Calculated properties

SnZnN2 (space group P-6m2) by rev-vdW-DF2 → volume 13.5 Å3/atom
tetragonal NaNbO3 (space group P4/mbm) by r2SCAN → volume 11.9 Å3/atom [expt.: NaNbO3 (Pbcm): volume = 11.89 Å³/atom (diffraction)]
WZnO3 (space group R-3c) by PBEsol → volume 10.5 Å3/atom
NbTaLi2O6 (space group C2), ε_biax = -1.5% in the (001) plane by PBE → volume 12.1 Å3/atom
Pt6ZnAl (space group P4/mmm) by PBE → volume 15.1 Å3/atom
InBAsP (space group Pmn2_1) by PBEsol → volume 18.7 Å3/atom
SnCu3Ni3Li (space group Amm2), ε_biax = -0.8% in the (100) plane by LDA → volume 11.6 Å3/atom
cubic RuSe2 by LDA → volume 17.0 Å3/atom [expt.: volume = 17.42 Å³/atom (diffraction)]